Simulation summary

AlO$_3$Pr (R$\bar{3}$c, #167) by r²SCAN → cell volume per atom 10.6 Å³ per atom [experiment: volume 10.78 Å³/atom (diffraction)]
GeO$_4$Zr (Cmmm, #65), -1.5% biaxial strain in the (010) plane by LDA → cell volume per atom 10.7 Å³ per atom [experiment: unstrained GeO4Zr (I41/a): volume 10.41 Å³/atom (diffraction)]
LaO$_2$ (I4$_1$/amd, #141) by GGA-PBEsol → cell volume per atom 20.1 Å³ per atom
CaO$_2$Sr (P4/mmm, #123) by GGA-PBEsol → cell volume per atom 15.3 Å³ per atom
Hf$_2$MnPt$_4$V (Cmmm, #65) by r²SCAN → cell volume per atom 16.2 Å³ per atom
LaSi$_2$SrZn$_2$ (C2/m, #12) by PET-OMat-S (machine-learned potential) → cell volume per atom 23.5 Å³ per atom
Ge$_5$P$_6$Sn (Cm, #8) by HSE06+D3(BJ) → cell volume per atom 21.3 Å³ per atom
AlCdLiTe$_3$ (Cm, #8) by GAM → cell volume per atom 34.2 Å³ per atom
zinc-blende AlP (F$\bar{4}$3m, #216), +3% biaxial strain in the (111) plane by GGA-PBEsol → cell volume per atom 21.4 Å³ per atom
Ba$_2$O$_6$SrW (Fm$\bar{3}$m, #225) by r²SCAN → cell volume per atom 16.0 Å³ per atom
Au$_4$Lu (I4/mmm, #139) by PET-OMAD-S (machine-learned potential) → cell volume per atom 19.4 Å³ per atom
GeSiTa$_2$Ti$_2$ (P4mm, #99) by PET-OMAD-S (machine-learned potential) → cell volume per atom 15.6 Å³ per atom